| crystal | symmetry | system | experimental value | functional | result |
|---|---|---|---|---|---|
| C14 CaMg2 | - | - | volume 28.74 Å³/atom (293 K, diffraction) | PET-MAD-S 1.6 (machine-learned potential) | V/N 28.7 Å^3/atom |
| TiTaC | No. 74 | neutral Vac_C (next to 2 Ta and 4 Ti), cell size N_atoms = 24 | - | PBEsol | electronic density of states near the Fermi level (within about 0.4 eV) 0.690 states/eV per atom |
| NiAs-type AuSn | - | neutral Vac_Au, cell size N_atoms = 32 | - | PBE | electronic density of states near the Fermi level (within about 0.4 eV) 0.369 states/eV per atom |
| B4 ZnO(10-10) slab | - | film 8.4 angstroms in thickness | electron affinity 4.6 eV (single crystal, (10-10) face, sputtered and annealed, extrapolated to time zero after annealing, ARUPS) | PBEsol | electron affinity 4.87 eV |